First-principles data

Calculations on monoclinic PtCuAl2 [P2/m, no. 10] (+3% isotropic strain within the (001) plane) with r²SCAN yield a density of states within about 0.2 eV of the Fermi level of 0.319 states/eV per atom and a mean Fermi velocity of 7.633 10⁵ m/s.

Measurements on SiC (R3m) find a volume of 10.33 Å³/atom (diffraction). With GFN1-xTB (tight binding), we obtain for hexagonal SiC [P-6m2, no. 187] a volume of 9.8 Å³ per atom.

With r²SCAN+D4, we obtain for hexagonal BaAlBO3F2 [P-62c, no. 190] (remark: doubtful: the differences between the cells may be largely numerical noise or rounding) a mean electron effective mass of 0.46 electron masses.

With GGA-PBEsol, we obtain for cubic perovskite LaAlO3 (+1.2% isotropic strain within the (111) plane) a mean electron effective mass of 0.53 electron masses.